Computed values

## LiBiO3 [R-3c]
PBE results
calculated E_g (direct): 0.642 eV
experiment: LiBiO3 (Pccn): optical gap = 1.8 eV (diffuse reflectance)

## YGa2N3 [Cm, no. 8], at 7.5 GPa
HSE06@PBE results
calculated E_g (direct): 2.735 eV

## Cd3HgTe4 [P-43m, no. 215]
HSE06@PBE results
calculated band-gap energy: 1.06 eV
experiment: Cd0.75Hg0.25Te (alloy, F-43m): optical gap = 1.03 eV (film, electrodeposited, annealed at 300 C, optical absorption)

## BrF3 [Cmc21, no. 36], -0.5% biaxial strain in the (001) plane
PBE+D3(BJ) results
remark: doubtful
cell parameter a: 5.646 Å
unit-cell parameter b: 7.889 Å
experiment: BrF3 (Cmc21): a = 5.315, b = 7.305, c = 6.624 Å (diffraction, on the paper's own axes)

## Li8PtO6 [R-3, no. 148], at 2.5 GPa
PBE0@PBE results
calculated E_g (direct): 4.773 eV

## rutile HfO2, +1% uniaxial strain along [110]
PBEsol results
static dielectric constant: 26.8
experiment: unstrained HfO2 (phase not stated): static permittivity = 25 (298 K)

## Pt2MnGa [Fm-3m, no. 225], on the lattice of Co2MnGa
PBE results
total magnetic moment per atom: 0.90 μB/atom

## HfCoVSi2 [I-4m2, no. 119]
LDA results
calculated band-gap energy: 0.00 eV

## Na2Re2AsP [P4mm, no. 99], +1.5% biaxial strain in the (001) plane
PET-OMat-S (machine-learned potential) results
atomic volume: 19.3 A^3/atom

## MnCoF2Cl2 [Cmmm, no. 65]
MACE-MPA-0 (machine-learned potential) results
remark: without LO-TO splitting
highest-frequency Γ mode without LO–TO splitting: 415 1/cm

## 4H-SiC, +2.4% biaxial strain in the (0001) plane
WC results
atomic volume: 10.8 A^3/atom
experiment: unstrained SiC (R3m): volume = 10.33 Å³/atom (diffraction)

## Mg6S5Se [P3m1, no. 156]
PET-MAD-S 1.6 (machine-learned potential) results
atomic volume: 23.3 A^3/atom